Task: estimate the rev-vdW-DF2 result for SnSb2Te4 (space group R-3m).
Answer: V/N 32.6 Å^3/atom
When it is measured, the volume is 31.94 Å³/atom (diffraction).